Simulation summary

## InGaO3 [I4/mcm]
DFT (PBEsol) results
theoretical energy gap: 0.3 eV
measured: InGaO3 (β-Ga2O3 type, C2/m): band gap 3.3 eV (approximate)

## CoNi3Si4 [R3, rhombohedral], +1% uniaxial strain along [0001]
rev-vdW-DF2 results
theoretical energy gap: 0.0 eV

## NaLiNb2O6 [R3, rhombohedral]
HSEsol results
theoretical energy gap: 4.5 eV

## NaBiSn2O6 [P4mm]
DFT (PBE) results
theoretical energy gap: 0.9 eV

## CaHfAg2Sn4 [P4/mmm], -1.5% uniaxial strain along [110], other dimensions held
r2SCAN meta-GGA results
theoretical energy gap: 0.0 eV

## Sr2HfZrO6 [Fm-3m, cubic], at 3 GPa
LAK results
theoretical energy gap: 4.3 eV

## SnGe3O8 [Cmmm], +1.2% uniaxial strain along [010]
HSE06@PBE results
theoretical energy gap: 2.9 eV

## Ga5AlN6 [P3m1, trigonal], +2.4% biaxial strain in the (0001) plane
HSE06@PBE results
theoretical energy gap: 3.2 eV

## Sr2HfSnO6 [P4/mmm, tetragonal]
HSEsol results
theoretical energy gap: 3.9 eV

## β-Zn2V2O7 [C2/m], -1.2% uniaxial strain along [100]
r2SCAN meta-GGA results
theoretical energy gap: 2.3 eV

## SnBi2Te4, sheet
HSE06@PBE results
theoretical energy gap: 1.0 eV

## ZrWN2 [P-6m2, hexagonal], at 7.5 GPa
DFT (PBE) results
theoretical energy gap: 0.0 eV

## BeS3 [P-42_1m, tetragonal]
DFT (PBEsol) results
theoretical energy gap: 1.8 eV

## MgNb2O6 [Cmmm]
DFT (PBE) results
theoretical energy gap: 2.3 eV
measured: MgNb2O6 (Pbcn): optical gap 4.2 eV (single crystal, 15 K, optical absorption edge)

## Sc2InN3 [Immm, orthorhombic], -3% uniaxial strain along [010], other dimensions held
DFT-LDA results
theoretical energy gap: 0.9 eV

## Ge2SeSO6 [Pm, monoclinic]
r2SCANh results
theoretical energy gap: 3.8 eV

## MgTa2O6 [P4_2/mnm, tetragonal]
HSE06@PBE results
theoretical energy gap: 4.8 eV
measured: optical gap 4.28 eV (at an unstated temperature, from the absorption edge in transmission, on a single crystal)

## 2H-MoTe2 [P6_3/mmc, hexagonal]
GW (G0W0 from PBEsol) results
theoretical energy gap: 1.0 eV
measured: band gap 0.88 eV (2H, 300 K, infrared measurement at ambient conditions)

## Al2NP [R3m, rhombohedral], Pm order with 50% unlike pairs
PBE0 results
theoretical energy gap: 1.0 eV

## SnCdO2 [Cm], on the lattice of SnGeO2
r2SCAN meta-GGA results
theoretical energy gap: 0.3 eV

## Ti2NbCo4Al5 [Pm, monoclinic], -1.5% biaxial strain in the (100) plane
rVV10 results
theoretical energy gap: 0.0 eV

## NdGeSi [Imma]
r2SCAN meta-GGA results
theoretical energy gap: 0.0 eV

## ScHfFe4 [F-43m]
DFT (PBE) results
theoretical energy gap: 0.0 eV

## Ta2VC3 [Immm], +1.5% biaxial strain in the (100) plane
DFT-LDA results
theoretical energy gap: 0.0 eV

## R8 Si [R-3, rhombohedral]
HSE03 results
remark: doubtful: the gap is so narrow that the bands may be crossed or inverted
theoretical energy gap: 0.1 eV
measured: Si (cubic, Fd-3m): band gap 1.11 eV

## hexagonal Na3Sb [P6_3/mmc, hexagonal], +1.6% biaxial strain in the (0001) plane
DFT (PBE) results
theoretical energy gap: 0.3 eV
measured: unstrained Na3Sb (α, P63/mmc): band gap 1.1 eV

## NaCuO [I4/mmm, tetragonal], +2% biaxial strain in the (001) plane
DFT (PBE) results
theoretical energy gap: 1.3 eV

## Cd2SSe [Pmc21], Pmc21 order with 25% unlike pairs
DFT (PBEsol) results
theoretical energy gap: 0.5 eV

## PtOTe [P3m1]
r2SCAN+rVV10 results
theoretical energy gap: 0.0 eV

## Mg3Zn2CdS3Se3 [P31m, trigonal], -1.2% uniaxial strain along [0001]
DFT (PBEsol) results
theoretical energy gap: 1.8 eV

## Al4HfZrC5 [R3m, rhombohedral], -3% biaxial strain in the (0001) plane, other dimensions held
r2SCAN meta-GGA results
theoretical energy gap: 0.0 eV

## SnPt2S3Se3 [P3m1], -0.75% uniaxial strain along [11-20]
PBE0@PBE results
theoretical energy gap: 1.6 eV